Computed values

| compound | symmetry | case | method | theoretical band gap [eV] | measured |
|---|---|---|---|---|---|
| hexagonal NbNi$_{2}$ | P6/mmm | with the lattice vectors of MoNi$_{2}$ | DFT (PBEsol) | 0.00 | - |
| monoclinic Ta$_{4}$V$_{2}$N$_{3}$ | C2/m | - | DFT (PBEsol) | 0.00 | - |
| MgZn4S3Se2 | R3m | - | hybrid DFT (HSE06) | 2.68 | - |
| Ag2HgSnS2Se2 | Fmm2 | +2.4% biaxial strain in the (001) plane, other dimensions held | hybrid DFT (HSE06) | 0.61 | - |
| cubic cadmium oxide | Pm-3m | - | HSE12s | 0.00 | CdO (Fm-3m): band gap = 0.8 eV |
| wurtzite ZnO | P63mc | +0.8% biaxial strain in the (10-10) plane | DD-r2SCANH | 2.69 | unstrained ZnO (wurtzite, P63mc): band gap = 3.37 eV |
| orthorhombic Sr$_{2}$PtO$_{4}$ | Imma | with the lattice vectors of Ca$_{2}$PtO$_{4}$ | hybrid DFT (HSE06) | 2.76 | - |
| tetragonal Sr$_{2}$Ir$_{2}$InSi | P4mm | - | vdW-DF2 | 0.00 | - |